* cubic ZnS, (001) biaxial strain, ε = -2%: GGA-PBEsol Voigt–Reuss–Hill shear modulus 34.10 GPa, Young's modulus (Voigt–Reuss–Hill average) 90.31 GPa, E(ε) − E(0) 5.367 meV per atom, Poisson's ratio from the Hill-averaged bulk and shear moduli 0.324, polycrystalline longitudinal elastic wave velocity v_l 5.526 km/s [experimental value: unstrained ZnS (F-43m): Poisson's ratio = 0.318 (isotropic average of measured elastic constants); unstrained ZnS (cubic, F-43m): shear modulus = 33 GPa (polycrystal, 293 K); unstrained ZnS (zincblende, F-43m): Young's modulus = 75 GPa; unstrained ZnS (β, F-43m): longitudinal speed of sound = 5.51 km/s]
* Nb, under 8 GPa pressure: PET-OMAD-S (machine-learned potential) Voigt–Reuss–Hill shear modulus 26.64 GPa, Young's modulus (Voigt–Reuss–Hill average) 76.08 GPa, elastic stiffness coefficient c11 232.9 GPa, elastic stiffness coefficient c12 147.6 GPa, elastic stiffness coefficient c44 19.26 GPa, Poisson's ratio from the Hill-averaged bulk and shear moduli 0.428 [experimental value: Nb (Im-3m) at ambient pressure: Young's modulus = 103 GPa (wire), C12 = 132 GPa (single crystal, 298 K), C44 = 28.7 GPa (single crystal, 300 K), Poisson's ratio = 0.3951 (298 K, quasi-isotropic); Nb (bcc, Im-3m) at ambient pressure: shear modulus = 39 GPa, C11 = 246.5 GPa (single crystal, 300 K)]
* trigonal TiMo2 (P-3m1, #164): EAM (force field) Voigt–Reuss–Hill shear modulus 85.45 GPa, Young's modulus (Voigt–Reuss–Hill average) 220.9 GPa, elastic stiffness coefficient c11 303.6 GPa, elastic stiffness coefficient c12 116.6 GPa, elastic stiffness coefficient c13 109.7 GPa, elastic stiffness coefficient c33 317.2 GPa
* CaGaSnH (P3m1): GGA-PBEsol Voigt–Reuss–Hill shear modulus 33.02 GPa, Young's modulus (Voigt–Reuss–Hill average) 80.28 GPa, elastic stiffness coefficient c11 119.0 GPa, elastic stiffness coefficient c12 36.43 GPa, elastic stiffness coefficient c13 21.25 GPa
* cubic BaSr3Cl8 (Pm-3m, #221): PET-OMAD-S (machine-learned potential) Voigt–Reuss–Hill shear modulus 13.11 GPa, Young's modulus (Voigt–Reuss–Hill average) 35.03 GPa, maximum zone-centre vibrational frequency of the computational cell 205.2 cm-1, ΔH_mix relative to SrCl2 (Fm-3m) and BaCl2 (Fm-3m) 5.759 meV per atom, Poisson's ratio from the Hill-averaged bulk and shear moduli 0.336, polycrystalline longitudinal elastic wave velocity v_l 4.003 km/s
* cubic Li3Sb (Fm-3m, #225), -1.6% uniaxial strain parallel to [110]: GGA-PBEsol Voigt–Reuss–Hill shear modulus 28.42 GPa, Young's modulus (Voigt–Reuss–Hill average) 67.07 GPa, E(ε) − E(0) 0.842 meV per atom, longitudinal stress in uniaxial tension (+) or compression (−) -0.999 GPa, Poisson's ratio from the Hill-averaged bulk and shear moduli 0.180
* trigonal WSiC2 (P3m1, #156): PET-OMAD-S (machine-learned potential) Voigt–Reuss–Hill shear modulus 71.03 GPa, Young's modulus (Voigt–Reuss–Hill average) 192.9 GPa, elastic stiffness coefficient c11 339.5 GPa, elastic stiffness coefficient c12 143.6 GPa, elastic stiffness coefficient c13 161.2 GPa, elastic stiffness coefficient c33 448.1 GPa
* zinc blende CdSe (F-43m, #216): GGA-PBEsol Voigt–Reuss–Hill shear modulus 15.35 GPa, Young's modulus (Voigt–Reuss–Hill average) 41.93 GPa, elastic stiffness coefficient c11 63.76 GPa, elastic stiffness coefficient c12 46.33 GPa, elastic stiffness coefficient c44 22.42 GPa [experimental value: CdSe (F-43m): Young's modulus = 53 GPa (film, on GaSb (211)B substrate, nanoindentation); CdSe (P63mc): shear modulus = 15 GPa (polycrystal, 298 K)]
* trigonal GaAlN2 (P3m1, #156): GGA-PBEsol Voigt–Reuss–Hill shear modulus 112.1 GPa, Young's modulus (Voigt–Reuss–Hill average) 282.4 GPa, elastic stiffness coefficient c11 361.7 GPa, elastic stiffness coefficient c12 133.1 GPa, elastic stiffness coefficient c13 98.32 GPa
* trigonal InAl2P2N (P3m1, #156): PET-OMAD-S (machine-learned potential) Voigt–Reuss–Hill shear modulus 42.06 GPa, Young's modulus (Voigt–Reuss–Hill average) 109.7 GPa, elastic stiffness coefficient c11 159.6 GPa, elastic stiffness coefficient c12 61.43 GPa, elastic stiffness coefficient c13 54.25 GPa, elastic stiffness coefficient c33 179.8 GPa
* cubic Zn4SeO3 (P-43m, #215): GGA-PBEsol Voigt–Reuss–Hill shear modulus 33.63 GPa, Young's modulus (Voigt–Reuss–Hill average) 91.86 GPa, maximum zone-centre vibrational frequency of the computational cell 437.4 cm-1, ΔH_mix relative to ZnSe (F-43m) and ZnO (F-43m) 131.1 meV per atom, Poisson's ratio from the Hill-averaged bulk and shear moduli 0.366, polycrystalline longitudinal elastic wave velocity v_l 5.257 km/s
* zinc blende CdS (F-43m, #216): GGA-PBEsol Voigt–Reuss–Hill shear modulus 17.68 GPa, Young's modulus (Voigt–Reuss–Hill average) 48.42 GPa, elastic stiffness coefficient c11 74.72 GPa, elastic stiffness coefficient c12 55.50 GPa, elastic stiffness coefficient c44 26.56 GPa [experimental value: CdS (P63mc): shear modulus = 15 GPa; CdS (hexagonal, P63mc): Young's modulus = 42 GPa (293 K, polycrystal average from single-crystal data)]